Calculated properties

formula & symmetry & theory & V/N [Å3/atom] & experiment \\
\hline
rhombohedral BaIn$_{2}$P$_{2}$ & R$\bar{3}$m, no. 166 & PET-OMAD-S (machine-learned potential) & 27 & BaIn2P2 (P21/m): volume = 26.92 Å³/atom (90 K, diffraction) \\